First-principles data

[rSCAN] hcp Ni in No. 194: net magnetic moment = 0.75 μB per atom [expt.: Ni (Fm-3m): saturation moment per atom 0.6 μB (bulk value)]
[DFT (PBE)] L10 FeNi: net magnetic moment = 1.62 μB per atom [expt.: Fe0.5Ni0.5 (alloy, Fm-3m): saturation moment per atom 1.65 μB (magnetisation)]
[DFT (PBEsol)] orthorhombic Mn2Fe2PdNi11 in No. 38, biaxial ε∥ = -1%, (100) plane: net magnetic moment = 1.20 μB per atom
[DFT (PBE)] tetragonal RhNi2Cu2 in No. 139: net magnetic moment = 0.28 μB per atom
[PBEsol+U] monoclinic CoZn5O6 in No. 8 (remark: not the ground state): net magnetic moment = 0.25 μB per atom
[RPBE] monoclinic NaCrO2 in No. 12, P = 12 GPa: net magnetic moment = 0.00 μB per atom
[vdW-DF-C09] orthorhombic MnHg2Pb2 in No. 69: net magnetic moment = 0.54 μB per atom
[revTPSS] cubic Rb2CrF6 in No. 225: net magnetic moment = 0.22 μB per atom
[LDA+U] paraelectric hexagonal YMnO3: net magnetic moment = 0.80 μB per atom [expt.: YMnO3 (hexagonal, P63cm): saturation moment per atom 0.04 μB (in a saturating field, average per Mn over oxygen-deficient strained film on Al2O3 with coexisting ferromagnetic and antiferromagnetic regions, SQUID magnetometry)]
[DFT-LDA] LiLaRu2O6 in P4/mmm (remark: doubtful): net magnetic moment = 0.00 μB per atom
[PBE+U] rhombohedral Li2Cr3OsO8 in No. 160: net magnetic moment = 0.00 μB per atom
[LAK] FeO in Fm-3m: net magnetic moment = 2.00 μB per atom
[optB88-vdW] hexagonal YVSe4 in No. 187: net magnetic moment = 0.16 μB per atom
[WC] monoclinic HfRuTi2O8 in No. 12, in the HfZrTi2O8 lattice: net magnetic moment = 0.17 μB per atom
[DFT (r2SCAN)] KFeSe2 in C2/c, +3% biaxial strain in the (001) plane (remark: not the ground state): net magnetic moment = 0.75 μB per atom
[HSEsol] CoPS3, sheet: net magnetic moment = 0.02 μB per atom
[rev-vdW-DF2] rhombohedral Mn2P2S3Se3 in No. 146, +3% biaxial strain parallel to (0001), zero out-of-plane strain: net magnetic moment = 0.00 μB per atom
[DFT-LDA] monoclinic Hf2TiCrN4 in No. 10: net magnetic moment = 0.12 μB per atom
[DFT (PBEsol)] spinel MnRh2O4, biaxial ε∥ = -1.2%, (001) plane: net magnetic moment = 0.00 μB per atom
[DFT (r2SCAN)] rhombohedral BaB2MnO6 in No. 167: net magnetic moment = 0.30 μB per atom
[DFT-LDA] trigonal VSn2S3Se3 in No. 156, under uniaxial strain of -3.6% in the [1-100] direction, other dimensions fixed: net magnetic moment = 0.11 μB per atom
[DFT (PBE)] full-Heusler Co2FeAl, +0.5% [001] uniaxial strain: net magnetic moment = 1.25 μB per atom [expt.: unstrained Co2FeAl (L2_1 Heusler, partly disordered, Fm-3m): saturation moment per atom 1.323 μB (SQUID magnetometry)]
[AM05] CoS2 in Pa-3: net magnetic moment = 0.33 μB per atom [expt.: saturation moment per atom 0.3167 μB (cubic pyrite, single crystal, 2 K, SQUID magnetometry)]
[optB86b-vdW] tetragonal FePt2Ni in No. 123: net magnetic moment = 1.16 μB per atom
[DFT (PBE)] orthorhombic Co3NiAl2 in No. 38: net magnetic moment = 0.64 μB per atom
[DFT (r2SCAN)] orthorhombic RbLiCrO3 in No. 63: net magnetic moment = 0.33 μB per atom
[DFT (PBEsol)] Mn3GaN in P4/mmm, +3% biaxial strain in the (001) plane (remark: not the ground state): net magnetic moment = 0.00 μB per atom
[DFT (r2SCAN)] KNdTe2 in R-3m: net magnetic moment = 0.75 μB per atom
[DFT (r2SCAN)] monoclinic K2Ni2Ta4O13 in No. 12: net magnetic moment = 0.19 μB per atom
[DFT (PBEsol)] FeCo3PtNi3 in P-4m2, -0.8% uniaxial strain along [001]: net magnetic moment = 1.24 μB per atom
[DFT (PBE)] Heusler MnCo2Si in No. 225: net magnetic moment = 1.25 μB per atom [expt.: saturation moment per atom 1.195 μB (single crystal, 5 K, SQUID magnetometry)]
[DFT (PBEsol)] cubic FePtPd2 in No. 216: net magnetic moment = 0.99 μB per atom